Task: estimate the DFT-PBEsol result for BaSrZr2O6 [Imm2].
Answer: mean atomic volume 14.2 Å³/atom

Task: estimate the DFT (r2SCAN) result for MnRuO₃ [R3c] (remark: doubtful).
Answer: mean atomic volume 10.3 Å³/atom

As measured, YCl3 (C2/m) has a volume of 31.05 Å³/atom (diffraction).
Task: estimate the DFT-PBEsol result for YCl₃ (yttrium(III) chloride) [Pm3̄m].
Answer: mean atomic volume 35.5 Å³/atom

Q: What does DFT-PBE give for Cd2STe [P3m1]?
A: The mean atomic volume is 30.9 Å³/atom.

Q: What does DFT-PBEsol give for SnGeN₂ [Ima2]?
A: The mean atomic volume is 13.8 Å³/atom.

Task: estimate the MACE-MPA-0 (machine-learned potential) result for GaAlP₂ [Pmc2₁].
Answer: mean atomic volume 20.9 Å³/atom

Q: What does PBE+D3(BJ) give for WMoSe₄ [Pmmn]?
A: The mean atomic volume is 19.8 Å³/atom.

Task: estimate the DFT (r2SCAN) result for CdSnAs2 [R-3m].
Answer: mean atomic volume 22.8 Å³/atom

Task: estimate the DFT-PBE result for MgCd₂ZnSO₃ [Pm].
Answer: mean atomic volume 17.1 Å³/atom

Q: What does SevenNet-0 (machine-learned potential) give for Ti₂Fe₃Ga [P6₃/mmc]?
A: The mean atomic volume is 13.2 Å³/atom.

Q: What does DFT-PBEsol give for CaY₂Te₄ [P2/m]?
A: The mean atomic volume is 33.3 Å³/atom.

In the lab, BP (F-43m) shows a volume of 11.68 Å³/atom (diffraction).
Q: What does PET-MAD-S 1.6 (machine-learned potential) give for cubic boron phosphide?
A: The mean atomic volume is 11.7 Å³/atom.

Task: estimate the RPBE result for Pb3Cd3Se2STe3 [Cm].
Answer: mean atomic volume 30.2 Å³/atom

Experimentally, GdCl3 (P63/m) has a volume of 24.09 Å³/atom (diffraction).
Task: estimate the PET-OMat-S (machine-learned potential) result for hexagonal gadolinium(III) chloride.
Answer: mean atomic volume 25.3 Å³/atom

Task: estimate the SevenNet-l3i5 (machine-learned potential) result for MgSnZn2O4 [P1].
Answer: mean atomic volume 13.8 Å³/atom

Q: What does GFN1-xTB (tight binding) give for GaAl₂As₃ [I4̄m2]?
A: The mean atomic volume is 22.4 Å³/atom.

Q: What does DFT (LDA) give for SrMg [Cmmm]?
A: The mean atomic volume is 33.5 Å³/atom.

Q: What does PBE+D3(BJ) give for 2H-WSSe?
A: The mean atomic volume is 18.5 Å³/atom.

Experimentally, Ru (P63/mmc) has a volume of 13.55 Å³/atom (diffraction).
Q: What does optB88-vdW give for hexagonal close-packed ruthenium metal?
A: The mean atomic volume is 13.9 Å³/atom.

In the lab, CdS (P63mc) shows a volume of 25.12 Å³/atom (diffraction).
Task: estimate the SevenNet-l3i5+D3(BJ) (machine-learned potential) result for wurtzite cadmium sulphide [P6₃mc].
Answer: mean atomic volume 25.3 Å³/atom

Task: estimate the SevenNet-0 (machine-learned potential) result for HgAg₃ [Pm3̄m].
Answer: mean atomic volume 19.1 Å³/atom

Measurements on Ga2O3 (C2/m) find a volume of 10.44 Å³/atom (273 K, diffraction).
Q: What does DFT-PBEsol give for α-gallium(III) oxide [R3̄c]?
A: The mean atomic volume is 9.7 Å³/atom.

As measured, ZnO (P63mc) has a volume of 11.90 Å³/atom (298 K, diffraction).
Q: What does DFT-PBE give for B4 zinc(II) oxide?
A: The mean atomic volume is 12.3 Å³/atom.

Q: What does PW91 give for CuAu-ordered GaAlAs₂ [P4̄m2]?
A: The mean atomic volume is 23.7 Å³/atom.

Task: estimate the DFT-PBEsol result for WTi₃C₄ [C2/m].
Answer: mean atomic volume 10.0 Å³/atom

Q: What does MACE-MPA-0 (machine-learned potential) give for BaCaTi₂O₆ [P4/mmm]?
A: The mean atomic volume is 12.4 Å³/atom.

Task: estimate the DFT (r2SCAN) result for InGaN₂ [R3̄m].
Answer: mean atomic volume 11.0 Å³/atom

Q: What does DFT-PBE give for MgZnCd₆S₃Se₅ [Cm]?
A: The mean atomic volume is 27.2 Å³/atom.

Task: estimate the rev-vdW-DF2 result for 3R-molybdenum diselenide [R3m].
Answer: mean atomic volume 20.5 Å³/atom

Q: What does PET-MAD-S 1.6 (machine-learned potential) give for TaWSi4 [F222]?
A: The mean atomic volume is 13.8 Å³/atom.

When HfN (Fm-3m) is measured, the volume is 11.53 Å³/atom (diffraction).
Q: What does MACE-MPA-0 (machine-learned potential) give for HfN (hafnium mononitride) [Immm]?
A: The mean atomic volume is 11.6 Å³/atom.

Q: What does DFT-PBE give for Al₃InN₄ [P3m1]?
A: The mean atomic volume is 11.9 Å³/atom.